DFT results

NbVP$_{8}$ [C2] | DFT-PBEsol | mean atomic volume 16.2 Å3/atom
A15 Nb$_{3}$Ge | HSEsol | mean atomic volume 16.5 Å3/atom [experiment: volume = 17.25 Å³/atom (diffraction)]
CsRbAu2S4 [P4/m] | DFT-HSE06 | mean atomic volume 28.7 Å3/atom
SrScHfPt$_{2}$ [I$\bar{4}$m2] | DFT-PBEsol | mean atomic volume 22.8 Å3/atom
LaTaO4 [Cmc21] | DFT-PBEsol | mean atomic volume 13.5 Å3/atom [experiment: volume = 13.70 Å³/atom (diffraction)]
Ba$_{3}$SrSn$_{2}$O$_{8}$ [Cm] | DFT-PBEsol | mean atomic volume 15.9 Å3/atom
RuCu$_{4}$Au$_{4}$ [I4/mmm] | DFT-r2SCAN | mean atomic volume 14.7 Å3/atom
Mn$_{2}$FeCoAl$_{2}$ [P4mm] | MACE-MPA-0 (machine-learned potential) | mean atomic volume 11.8 Å3/atom
Cu3Au-type SnNi$_{3}$ | PET-OMat-S (machine-learned potential) | mean atomic volume 12.9 Å3/atom [experiment: volume = 13.03 Å³/atom (diffraction)]
Eu$_{2}$Co$_{3}$RuSi$_{4}$ [C222] | DFT-PBEsol | mean atomic volume 15.3 Å3/atom
Ti$_{12}$Al$_{6}$CN$_{5}$ [P$\bar{3}$1m] | rMS-RPBEl | mean atomic volume 13.4 Å3/atom
Ca$_{5}$Ag [P4/mmm] | PET-OMAD-S (machine-learned potential) | mean atomic volume 34.9 Å3/atom
TiCo$_{2}$Al$_{5}$ [I4/mmm] | DFT-PBEsol | mean atomic volume 13.5 Å3/atom
TiCo$_{2}$Al$_{3}$ [P4/mmm] | MACE-MPA-0 (machine-learned potential) | mean atomic volume 13.1 Å3/atom
Y4BS3 [Cmmm] | r²SCAN+SOC | mean atomic volume 21.0 Å3/atom
PdNiSb$_{4}$ [P2$_{1}$/c] | r²SCAN+rVV10 | mean atomic volume 21.5 Å3/atom
MoWSi2Ge2 [Cmmm] | DFT-PBEsol | mean atomic volume 14.1 Å3/atom
Hf4ZnGa [P4/mcc] | DFT-PBEsol | mean atomic volume 19.0 Å3/atom
Ba$_{2}$Au$_{6}$Tl$_{5}$In [Pm] | DFT-PBEsol | mean atomic volume 25.0 Å3/atom
Ba$_{3}$In$_{2}$As$_{3}$P [Cm] | DFT-r2SCAN | mean atomic volume 31.5 Å3/atom
Hg3STe2 [Cm] | mBEEF | mean atomic volume 31.8 Å3/atom
Cd$_{5}$ZnS$_{4}$Se$_{2}$ [Pmm2] | DFT-r2SCAN | mean atomic volume 25.5 Å3/atom
Ta$_{4}$TiC$_{5}$ [Immm] | DFT-r2SCAN | mean atomic volume 11.0 Å3/atom
SrCo$_{2}$Ga$_{5}$ [Immm] | MACE-MPA-0 (machine-learned potential) | mean atomic volume 17.8 Å3/atom
Ca$_{2}$Ni$_{4}$Al$_{3}$Ga [C222] | MACE-MPA-0 (machine-learned potential) | mean atomic volume 16.9 Å3/atom
TlIn$_{2}$N$_{3}$O$_{6}$ [C2] | DFT-PBEsol | mean atomic volume 15.2 Å3/atom
PbO2 [Pnma] | DFT-r2SCAN | mean atomic volume 13.3 Å3/atom [experiment: PbO2 (P42/mnm): volume = 13.88 Å³/atom (diffraction)]
delafossite CuScO$_{2}$ [R$\bar{3}$m] | optPBE-vdW | mean atomic volume 13.2 Å3/atom [experiment: volume = 12.75 Å³/atom (diffraction)]
anti-PbCl2-type Rb$_{2}$Te | DFT-HSE06 | mean atomic volume 47.0 Å3/atom
HfCu$_{4}$Zn$_{4}$ [I4/mmm] | PET-OMat-S (machine-learned potential) (remark: doubtful: it relaxed to a cell whose proportions differ from the given one's by over 8%) | mean atomic volume 14.2 Å3/atom
AgNbS3 [Cmcm] | DFT-r2SCAN | mean atomic volume 18.6 Å3/atom
Tl2VCl3F3 [Fmm2] | DFT-PBEsol | mean atomic volume 22.0 Å3/atom